Simulation summary

tungsten molybdenum chromium nitride W₂MoCrN₄ (P3̄m1, No. 164) by GGA-PBEsol (remark: doubtful) → Hill shear modulus 243.5 GPa, Young's modulus E in the Hill approximation 603.7 GPa, C11 678.5 GPa, C12 225.0 GPa, C13 218.0 GPa, C33 805.0 GPa
spinel CdIn2O4 (Fd-3m) by PW91 → cell volume per atom 14.3 Å3/atom; vs measured: volume 13.75 Å³/atom (diffraction)